Calculated properties

RbBeCl<sub>3</sub> (Cmc2<sub>1</sub>, #36), neutral beryllium monovacancy, 30-atom supercell | HSE06 hybrid DFT | calculated largest energy gap near the Fermi level 3.909 eV | calculated electronic gap between occupied and empty levels 3.909 eV
chalcopyrite CuGaTe<sub>2</sub> (I-42d, #122), silver-on-copper substitution, Ag doping level: 10% | HSE06 hybrid DFT | calculated largest energy gap near the Fermi level 1.300 eV | calculated electronic gap between occupied and empty levels 1.300 eV [experiment: undoped CuGaTe2 (I-42d): band gap 1.24 eV (at about 300 K)]
trirutile ZnTa<sub>2</sub>O<sub>6</sub> | r2SCANh | calculated largest energy gap near the Fermi level 4.321 eV | calculated electronic gap between occupied and empty levels 4.321 eV [experiment: ZnTa2O6 (Pbcn): band gap 4.36 eV]
Ba2LaRuO6 (P-1, No. 2), Lu substituting for Ba (Lu_{Ba}), 12.5% Lu | HSE06 hybrid DFT (remark: not the ground state; doubtful) | calculated largest energy gap near the Fermi level 1.147 eV | calculated electronic gap between occupied and empty levels 1.147 eV | total spin moment per cell 11 μB
ordered Sn<sub>0.125</sub>Ge<sub>0.25</sub>Si<sub>0.625</sub> (P-42m, #111) | revPBE0 | calculated largest energy gap near the Fermi level 1.377 eV | calculated electronic gap between occupied and empty levels 1.377 eV
tetragonal Ag2BeSiTe4 (I-4) | HSE06 hybrid DFT | calculated largest energy gap near the Fermi level 1.793 eV | calculated electronic gap between occupied and empty levels 1.793 eV
cubic Cu<sub>3</sub>N | HSEsol | calculated largest energy gap near the Fermi level 0.800 eV | calculated electronic gap between occupied and empty levels 0.800 eV [experiment: optical gap 1.92 eV (anti-ReO3, UV-vis absorption)]
MgCdZnSe3 (P3m1) | HSE06 hybrid DFT | calculated largest energy gap near the Fermi level 2.071 eV | calculated electronic gap between occupied and empty levels 2.071 eV
stannite Cu2HgSnSe4 (I-42m), Ru substituting for Cu, 1 in 8 | HSE06 hybrid DFT | calculated largest energy gap near the Fermi level 0.367 eV | calculated electronic gap between occupied and empty levels 0.000 eV [experiment: undoped Cu2HgSnSe4 (tetragonal, I-42m): band gap 0.17 eV]
LiZrPdAl (F-43m, #216) | HSE06 hybrid DFT | calculated largest energy gap near the Fermi level 1.086 eV | calculated electronic gap between occupied and empty levels 1.086 eV
RbCdCrCl6 (P312) | HSE06 hybrid DFT | calculated largest energy gap near the Fermi level 4.178 eV | calculated electronic gap between occupied and empty levels 4.178 eV | largest local magnetic moment (spin contribution) 2.886 μB
Al<sub>2</sub>PBi (I-42d, #122), tellurium-on-phosphorus substitution, 1-in-8 replacement | DFT-LDA | calculated largest energy gap near the Fermi level 0.809 eV | calculated electronic gap between occupied and empty levels 0.000 eV